DFT results

neodymium orthoferrite (NdFeO3) by PBE+U => formation energy -2.71 eV/atom [experiment: formation enthalpy = -1358 kJ/mol (298.15 K, solid-state electrochemical cells and DSC)]
perovskite KCoF3 by revPBE => formation energy -2.11 eV/atom
GdAs (Fm-3m, cubic) by rVV10 => formation energy -1.51 eV/atom [experiment: formation enthalpy = -74.4 kcal/mol (NaCl structure)]
C15 ZrCo2 by vdW-DF-cx => formation energy -0.36 eV/atom [experiment: formation enthalpy = -107 kJ/mol (298 K, direct synthesis calorimetry)]